Comparing methods with experiment: lattice constant c

### hP16-WB3
| source | value | notes |
|---|---|---|
| DFT (r2SCAN) | 6.297 Å | calculated |
| measured | 6.347 Å | hexagonal, 300 K, powder X-ray diffraction |

### Th2Au (I4/mcm)
| source | value | notes |
|---|---|---|
| DFT (r2SCAN) | 6.015 Å | calculated |
| measured | 5.95 Å | CuAl2 type |
| measured | 5.989 Å | diffraction |

### Ni3N (P6322)
| source | value | notes |
|---|---|---|
| DFT (PBE) | 4.299 Å | calculated |
| DFT (PBEsol) | 4.241 Å | calculated |
| DFT (r2SCAN) | 4.24 Å | calculated |
| measured | 4.306 Å | - |
| measured | 4.31 Å | - |
| measured | 4.325 Å | powder X-ray diffraction |

### YPdIn (P-62m)
| source | value | notes |
|---|---|---|
| DFT (r2SCAN) | 3.815 Å | calculated |
| measured | 3.819 Å | Fe2P type |

### La2Pd2O5 (P42/m)
| source | value | notes |
|---|---|---|
| hybrid DFT (HSE06) | 5.604 Å | calculated |
| DFT (r2SCAN) | 5.625 Å | calculated |
| measured | 5.616 Å | powder |
| measured | 5.63 Å | diffraction |

### Fe2BP3O12 (P63/m)
| source | value | notes |
|---|---|---|
| DFT (LDA) | 7.331 Å | calculated |
| PBE0 | 7.44 Å | calculated |
| DFT (r2SCAN) | 7.431 Å | calculated |
| measured | 7.416 Å | 293 K, diffraction |
| measured | 7.409 Å | hexagonal |

### In2CuO4 (I4/mmm)
| source | value | notes |
|---|---|---|
| DFT (PBEsol) | 11.16 Å | calculated |
| measured | 12.08 Å | diffraction |

### SrMn2Sb2 (P-3m1)
| source | value | notes |
|---|---|---|
| DFT (r2SCAN) | 7.754 Å | calculated |
| measured | 7.73 Å | single crystal, 120 K, single-crystal XRD |
| measured | 7.753 Å | trigonal CaAl2Si2-type, 300 K, hexagonal setting, powder XRD |

### LiC12 (P6/mmm)
| source | value | notes |
|---|---|---|
| r2SCAN+D3(BJ) | 6.954 Å | calculated |
| PBE+D3(BJ) | 6.983 Å | calculated |
| rev-vdW-DF2 | 6.937 Å | calculated |
| measured | 7.065 Å | second-stage graphite intercalate |
| measured | 7.029 Å | stage 2 |
| measured | 7.02 Å | in situ neutron powder diffraction |
| measured | 7.066 Å | - |

### LaPdIn (P-62m)
| source | value | notes |
|---|---|---|
| DFT (r2SCAN) | 4.237 Å | calculated |
| DFT (PBE) | 4.234 Å | calculated |
| measured | 4.135 Å | Fe2P type |
| measured | 4.144 Å | hexagonal ZrNiAl-type, 300 K, powder XRD |

### RuGa3 (P42/mnm)
| source | value | notes |
|---|---|---|
| DFT (PBEsol) | 6.67 Å | calculated |
| hybrid DFT (HSE06) | 6.708 Å | calculated |
| DFT (LDA) | 6.616 Å | calculated |
| measured | 6.706 Å | diffraction |

### SmMn2Si2 (I4/mmm)
| source | value | notes |
|---|---|---|
| DFT (PBEsol) | 10.4 Å | calculated |
| measured | 10.503 Å | tetragonal ThCr2Si2-type, 300 K, powder XRD |